lead tellurite (PbTeO3) in P2_1/m was studied in DFT-PBEsol, where its volume per atom equals 17.1 Å³ per atom. In the lab, PbTeO3 (C2/c) shows a volume of 17.46 Å³/atom (295 K, diffraction).
NbPbO3 in Pm-3m (biaxial ε_∥ = -3.6%, (001) plane) was studied in PET-OMAD-S (machine-learned potential), where its volume per atom equals 12.6 Å³ per atom.
ordered CdS0.4Se0.4Te0.2 in I-4m2 was studied in DFT-PBE, where its volume per atom equals 29.4 Å³ per atom.
Cd3S2Se in I-4m2 was studied in Stillinger-Weber (force field), where its C44 equals 42.54 GPa, its Poisson's ratio from the Hill-averaged bulk and shear moduli equals 0.235, its longitudinal sound velocity v_l (polycrystalline) equals 4.589 km/s, its transverse wave speed c_T in a polycrystalline solid equals 2.703 km/s and its Θ_D (elastic) equals 301.9 K.